Within MACE-MPA-0 (machine-learned potential), tetragonal Mg₂Y₃ScPd₆ (I4mm) is found to have a G_Hill of 32.04 GPa, an E_Hill of 85.67 GPa, a highest Γ-point phonon frequency of the simulation cell of 259.9 cm-1, a mixing energy relative to MgSc₂Pd₃ and MgY₂Pd₃ in the P4/mmm structure of 9.038 meV atom⁻¹, a ν_VRH of 0.337 and a polycrystalline longitudinal elastic wave velocity vl of 4.278 km/s.

Within rVV10, RhSbS3 (P21/m) is found to have a G_Hill of 18.55 GPa, an E_Hill of 48.65 GPa and a ν_VRH of 0.311.

Within PET-MAD-S 1.6 (machine-learned potential), Hf2GaN (R3m) is found to have a G_Hill of 104.6 GPa, an E_Hill of 254.6 GPa, an elastic constant C11 of 289.9 GPa, an elastic constant C12 of 74.91 GPa, an elastic constant C13 of 84.20 GPa and an elastic constant C33 of 286.0 GPa.

Within MACE-MPA-0 (machine-learned potential), tetragonal ZrFeNiSi₂ (I-4m2) is found to have a G_Hill of 88.03 GPa, an E_Hill of 224.4 GPa, an elastic constant C11 of 258.7 GPa, an elastic constant C12 of 90.76 GPa, an elastic constant C13 of 135.9 GPa and an elastic constant C33 of 257.7 GPa.

Within r2SCAN meta-GGA, monoclinic KAgO₂ (P2/m) is found to have a G_Hill of 24.14 GPa, an E_Hill of 63.20 GPa, a ν_VRH of 0.309, a polycrystalline longitudinal elastic wave velocity vl of 4.292 km/s, a shear sound speed (polycrystalline) of 2.256 km/s and a θD from elastic constants of 300.2 K.

hexagonal Ca₃Pd₂In₃Ge (P-62m) was studied in SevenNet-0 (machine-learned potential), where its G_Hill equals 14.43 GPa, its E_Hill equals 39.85 GPa, its elastic constant C11 equals 84.49 GPa, its elastic constant C12 equals 48.73 GPa, its elastic constant C13 equals 50.03 GPa and its elastic constant C33 equals 53.89 GPa.

monoclinic Ti₇Nb₃ (C2/m) was studied in PET-OMat-S (machine-learned potential), where its G_Hill equals 12.43 GPa, its E_Hill equals 35.96 GPa, its ν_VRH equals 0.447, its polycrystalline longitudinal elastic wave velocity vl equals 4.693 km/s, its shear sound speed (polycrystalline) equals 1.458 km/s and its θD from elastic constants equals 190.7 K. Measurements on Ti0.7Nb0.3 (alloy, Im-3m) find a Young's modulus of 66 GPa (polycrystal, annealed 800 °C and water quenched). Measurements on Ti7Nb3 (alloy, Im-3m) find a Debye temperature of 233 K (calorimetric, relaxation calorimetry).

Within HSE06 hybrid DFT, YbNbO4 (I41/amd) is found to have a G_Hill of 34.67 GPa, an E_Hill of 96.42 GPa, an elastic constant C11 of 253.7 GPa, an elastic constant C12 of 87.50 GPa, an elastic constant C13 of 91.38 GPa and an elastic constant C33 of 274.4 GPa.

Co2VSiGe (Cmcm) was studied in PET-OMat-S (machine-learned potential), where its G_Hill equals 32.85 GPa, its E_Hill equals 92.53 GPa, its highest Γ-point phonon frequency of the simulation cell equals 479.6 cm-1, its mixing energy relative to Co₂VSi₂ and Co₂VGe₂ in the I4/mmm structure equals 4.795 meV atom⁻¹, its ν_VRH equals 0.408 and its polycrystalline longitudinal elastic wave velocity vl equals 5.573 km/s.

trigonal CrMoCN (P3m1) was studied in MACE-MPA-0 (machine-learned potential), where its G_Hill equals 158.2 GPa, its E_Hill equals 415.3 GPa, its elastic constant C11 equals 551.9 GPa, its elastic constant C12 equals 231.6 GPa, its elastic constant C13 equals 266.8 GPa and its elastic constant C33 equals 720.6 GPa.

Within PET-MAD-S 1.6 (machine-learned potential), rhombohedral MgZn₃Se₃Te (R3m) is found to have a G_Hill of 24.22 GPa, an E_Hill of 63.00 GPa, an elastic constant C11 of 90.56 GPa, an elastic constant C12 of 35.24 GPa, an elastic constant C13 of 30.38 GPa and an elastic constant C33 of 100.6 GPa.

Within PET-OMat-S (machine-learned potential), MgLi2SiSe2S2 (C2) is found to have a G_Hill of 18.75 GPa, an E_Hill of 48.59 GPa, a highest Γ-point phonon frequency of the simulation cell of 494.9 cm-1, a mixing energy relative to MgLi₂SiS₄ and MgLi₂SiSe₄ in the I-42m structure of 2.587 meV atom⁻¹, a ν_VRH of 0.296 and a polycrystalline longitudinal elastic wave velocity vl of 4.878 km/s.

tetragonal Zn₂SeTe (I-42d) was studied in Stillinger-Weber (force field), where its G_Hill equals 31.97 GPa, its E_Hill equals 83.94 GPa, its elastic constant C11 equals 106.5 GPa, its elastic constant C12 equals 56.67 GPa, its elastic constant C13 equals 59.17 GPa and its elastic constant C33 equals 109.4 GPa.

Mg4IrCu (P4/mmm) was studied in PET-OMat-S (machine-learned potential), where its G_Hill equals 39.59 GPa, its E_Hill equals 98.78 GPa, its elastic constant C11 equals 120.3 GPa, its elastic constant C12 equals 60.22 GPa, its elastic constant C13 equals 51.95 GPa and its elastic constant C33 equals 62.52 GPa.

hexagonal Ti₂In (P6₃/mmc) was studied in SevenNet-0 (machine-learned potential), where its G_Hill equals 20.93 GPa, its E_Hill equals 59.26 GPa, its elastic constant C11 equals 160.9 GPa, its elastic constant C12 equals 115.2 GPa, its elastic constant C13 equals 86.54 GPa and its elastic constant C33 equals 158.4 GPa.

Within r2SCAN meta-GGA, orthorhombic Ni₅Hg (Cmmm) (remark: doubtful) is found to have a G_Hill of 70.82 GPa, an E_Hill of 188.2 GPa, a ν_VRH of 0.329, a polycrystalline longitudinal elastic wave velocity vl of 4.942 km/s, a shear sound speed (polycrystalline) of 2.498 km/s and a θD from elastic constants of 363.7 K.

tetragonal Fe₄Co₃PtNi₂ (P4mm) was studied in MACE-MPA-0 (machine-learned potential), where its G_Hill equals 67.06 GPa, its E_Hill equals 180.1 GPa, its elastic constant C11 equals 223.1 GPa, its elastic constant C12 equals 168.4 GPa, its elastic constant C13 equals 178.1 GPa and its elastic constant C33 equals 226.6 GPa.

Within PET-OMAD-S (machine-learned potential), trigonal Tl₅In₃Te₄ (P3m1) is found to have a G_Hill of 11.60 GPa, an E_Hill of 30.10 GPa, a highest Γ-point phonon frequency of the simulation cell of 114.8 cm-1, a mixing energy relative to In₂Te and Tl₂Te in the P-3m1 structure of 5.583 meV atom⁻¹, a ν_VRH of 0.298 and a polycrystalline longitudinal elastic wave velocity vl of 2.228 km/s.

Within DFT (PBEsol), NaLi3Cu2As2 (Pm) is found to have a G_Hill of 24.13 GPa, an E_Hill of 60.45 GPa, a mixing energy relative to Na₂CuAs and Li₂CuAs in the Cmcm structure of 26.88 meV atom⁻¹, a ν_VRH of 0.253, a polycrystalline longitudinal elastic wave velocity vl of 4.312 km/s and a shear sound speed (polycrystalline) of 2.480 km/s.

NbMoCo2Si2 (Pmn21) was studied in PET-OMat-S (machine-learned potential), where its G_Hill equals 120.4 GPa, its E_Hill equals 305.9 GPa, its highest Γ-point phonon frequency of the simulation cell equals 431.1 cm-1, its mixing energy relative to NbCoSi and MoCoSi in the Pnma structure equals -5.808 meV atom⁻¹, its ν_VRH equals 0.271 and its polycrystalline longitudinal elastic wave velocity vl equals 7.050 km/s.

Within DFT (PBEsol), chalcopyrite silver gallium selenide is found to have a G_Hill of 18.18 GPa, an E_Hill of 49.68 GPa, an elastic constant C11 of 80.15 GPa, an elastic constant C12 of 55.30 GPa, an elastic constant C13 of 53.74 GPa and an elastic constant C33 of 72.69 GPa. In experiments on it, the C11 is 80.1 GPa (inelastic neutron scattering), the C12 is 51.6 GPa (inelastic neutron scattering), the C13 is 52.6 GPa (inelastic neutron scattering) and the C33 is 70.7 GPa (inelastic neutron scattering).

orthorhombic Ba₂ZnAsSb (Cmc2₁) was studied in PET-OMat-S (machine-learned potential), where its G_Hill equals 17.28 GPa, its E_Hill equals 44.27 GPa, its highest Γ-point phonon frequency of the simulation cell equals 154.1 cm-1, its ν_VRH equals 0.281, its polycrystalline longitudinal elastic wave velocity vl equals 3.307 km/s and its shear sound speed (polycrystalline) equals 1.827 km/s.

Sr2LaYO8 (Cm) was studied in SevenNet-l3i5 (machine-learned potential), where its G_Hill equals 25.44 GPa, its E_Hill equals 67.12 GPa, its highest Γ-point phonon frequency of the simulation cell equals 1017 cm-1, its mixing energy relative to SrLaO₄ and SrYO₄ in the C2/m structure equals 2.520 meV atom⁻¹, its ν_VRH equals 0.319 and its polycrystalline longitudinal elastic wave velocity vl equals 4.570 km/s.

Within MACE-MPA-0 (machine-learned potential), CaNiCN (P4/nmm) is found to have a G_Hill of 66.01 GPa, an E_Hill of 169.0 GPa, an elastic constant C11 of 179.3 GPa, an elastic constant C12 of 120.6 GPa, an elastic constant C13 of 84.86 GPa and an elastic constant C33 of 212.6 GPa.

monoclinic Al₈P₅As₃ (Cm) was studied in GFN1-xTB (tight binding), where its G_Hill equals 34.37 GPa, its E_Hill equals 88.42 GPa, its ν_VRH equals 0.286 and its estimated Vickers hardness (empirical correlation) equals 5.190 GPa.

Within MACE-MPA-0 (machine-learned potential), trigonal KGeO₆I (P312) is found to have a G_Hill of 25.66 GPa, an E_Hill of 65.53 GPa, an elastic constant C11 of 168.7 GPa, an elastic constant C12 of 68.42 GPa, an elastic constant C13 of 18.06 GPa and an elastic constant C33 of 35.88 GPa.

Within vdW-DF2, rhombohedral InGaSSe₂ (R3m) is found to have a G_Hill of 12.87 GPa, an E_Hill of 33.36 GPa, an elastic constant C11 of 71.58 GPa, an elastic constant C12 of 24.78 GPa, an elastic constant C13 of 9.92 GPa and an elastic constant C33 of 34.51 GPa.

monoclinic Pd₅Pt₃Zn₃ (Cm) was studied in PET-OMAD-S (machine-learned potential), where its G_Hill equals 51.24 GPa, its E_Hill equals 141.0 GPa, its highest Γ-point phonon frequency of the simulation cell equals 202.3 cm-1, its mixing energy relative to Pd₈Zn₃ and Pt₈Zn₃ in the C2/m structure equals -0.609 meV atom⁻¹, its ν_VRH equals 0.375 and its polycrystalline longitudinal elastic wave velocity vl equals 4.306 km/s.

Within PET-OMAD-S (machine-learned potential), hexagonal V₄ZnGeC₂ (P-6m2) is found to have a G_Hill of 95.55 GPa, an E_Hill of 240.5 GPa, an elastic constant C11 of 286.8 GPa, an elastic constant C12 of 102.6 GPa, an elastic constant C13 of 116.4 GPa and an elastic constant C33 of 251.5 GPa.

diamond (carbon) was studied in DFT-LDA, where its G_Hill equals 540.4 GPa, its E_Hill equals 1170 GPa, its elastic constant C11 equals 1098 GPa, its elastic constant C12 equals 150.8 GPa, its elastic constant C44 equals 590.2 GPa and its ν_VRH equals 0.082. In the lab, it shows a shear modulus of 532.23 GPa (cubic, 298 K), a Young's modulus of 1000 GPa (diamond, 298 K), a C11 of 1076.4 GPa (cubic, 298 K), a C12 of 125.2 GPa (diamond), a C44 of 575.8 GPa (diamond, single crystal, 298 K) and a Poisson's ratio of 0.07 (diamond, indenter).

Within PET-OMAD-S (machine-learned potential), orthorhombic SrAu₂AgGe (Imm2) is found to have a G_Hill of 16.10 GPa, an E_Hill of 45.13 GPa, a ν_VRH of 0.402, a polycrystalline longitudinal elastic wave velocity vl of 3.093 km/s, a shear sound speed (polycrystalline) of 1.254 km/s and a θD from elastic constants of 152.1 K.

Within MACE-MPA-0 (machine-learned potential), orthorhombic Hf₂ZrTiN₂ (Amm2) is found to have a G_Hill of 73.57 GPa, an E_Hill of 196.5 GPa, a ν_VRH of 0.335, a polycrystalline longitudinal elastic wave velocity vl of 5.525 km/s, a shear sound speed (polycrystalline) of 2.751 km/s and a θD from elastic constants of 373.3 K.